Q: What does r²SCAN give for ZrSn3O8 (Immm)?
A: The mean linear thermal expansion at 300 K in the full quasi-harmonic approximation by r2SCAN is 3.2 10⁻⁶/K, the share of the positive part of the expansion at 300 K that modes with a negative Grüneisen parameter cancel, by r2SCAN is 18 % and the ratio of the lattice thermal conductivity to the linear expansion at 300 K in r2SCAN is 8.88 MW/m.

Task: estimate the r²SCAN result for TiV2B2N (Pmmn).
Answer: bulk modulus 288 GPa

Q: What does r²SCAN give for SiO2 (Ia-3d)?
A: The volume is 14.4 Å³/atom.
Measurements on SiO2 (P3121) find a volume of 12.62 Å³/atom (diffraction).

Q: What does r²SCAN give for ZnGa2GeO6 (R3)?
A: The energy of formation is -1.88 eV/atom.

Task: estimate the r²SCAN result for the (110) surface plane of Li3Sr3La5O12 (lithium strontium lanthanum oxide) (Pm).
Answer: surface energy 0.93 J/m2

Task: estimate the r²SCAN+rVV10 result for the (11-22) surface of BaBi2O6 (P-31m).
Answer: surface energy 0.91 J/m2

Task: estimate the r²SCAN result for Cd4Te3S (P3m1).
Answer: energy of formation -0.59 eV/atom

Q: What does r²SCAN give for LiBe15C8 (lithium beryllium carbide) (F-43m)?
A: The energy of formation is -0.22 eV/atom.

Task: estimate the HSE06 result for NF3 (R3c).
Answer: calculated band gap 8.88 eV

Q: What does r²SCAN give for Ti3Be4C5 (titanium beryllium carbide) (R-3m)?
A: The phonon-limited resistivity at 300 K is 15.0 μΩ cm.

Q: What does HSE06 give for Zn2InPN4 (Pmn21)?
A: The net moment is 0.00 μB/atom.

Task: estimate the r²SCAN result for intermetallic Rb3Ba2Cu2 (P-6m2).
Answer: density 2.79 g/cm³, energy above competing phases 31 meV/atom, cohesive energy 2.01 eV/atom and states at Fermi level 0.82 per eV per atom